DFT results

Calculations on Ba5PdHgPb in Fmmm, #69 with r2SCAN meta-GGA yield a heat of formation of -0.56 eV/atom.
Calculations on Mg2RhPb in Fm-3m with r2SCAN meta-GGA yield a calculated density of 7.94 g/cm³, a cohesive energy of 3.05 eV/atom and a DOS(E_F) of 0.45 per eV per atom.
With r2SCAN+D4, we obtain for C7H5N3S2 in P1 a calculated energy band gap of 3.23 eV.
Experiment gives FeCrO3 (alloy, R-3c) a band gap of 1.67 eV (diffuse reflectance at room temperature). With PBEsol+U+V (U and V by linear response), we obtain for FeCrO3 in R-3, #148 (element: Fe) a fundamental gap from Hubbard-corrected PBEsol (PBEsol+U+V) of 2.86 eV.